Calculated properties

Formula, Space group, experiment, Functional, Bulk modulus [GPa]
Zr8B6N4Te, "P-6m2, No. 187", -, r²SCAN, 223
AlScZnO4, "R3m, No. 160", -, r²SCAN, 192
In15Au17Zr16, "I-43m, No. 217", -, r²SCAN, 119
IrCoBi2Se2, "P212121, No. 19", -, r²SCAN+rVV10, 117
HfPt6Ag, P4/mmm, -, r²SCAN, 230
MnPtB, Cmcm, -, r²SCAN, 179
Sc2ON, "I41/amd, No. 141", -, r²SCAN, 201
CuAcTeSe, "P21/c, No. 14", -, r²SCAN+rVV10, 58
In4GeTe4, "I-4, No. 82", -, r²SCAN+rVV10, 31
V2Be2O7, "P-1, No. 2", -, r²SCAN+rVV10, 101
In2Na2Cs8OS7, "P1, No. 1", -, r²SCAN+rVV10, 22
ThZnN2, "Pnma, No. 62", -, r²SCAN, 169
NiLaO3, "P63/mmc, No. 194", "NiLaO3 (R-3c): bulk modulus 188 GPa (powder, room-temperature measurement)", r²SCAN, 184
WHf3C4, "P63/mmc, No. 194", -, r²SCAN, 282
Cu10Al11SiO23F, Pm, -, r²SCAN+U+rVV10, 132
Ni2GaSi, P4/mmm, -, r²SCAN, 181
HgAu2, "Cmcm, No. 63", -, r²SCAN+D4, 87
SnPBr, P41, -, r²SCAN+rVV10, 21
FeWO4, Cmmm, "FeWO4 (P2/c): bulk modulus 136 GPa (powder, high-pressure XRD to 20 GPa)", r²SCAN+U, 230
Y4AlSe3, Pm-3m, -, r²SCAN, 73
Ba3Si6O9N4, "P3, No. 143", -, r²SCAN, 93
LuCaLi3SiN4, "C2/m, No. 12", -, r²SCAN, 123
caesium graphite, "Fddd, No. 70", -, r²SCAN, 104
V4ZrO12, "R-3, No. 148", -, r²SCAN+U, 33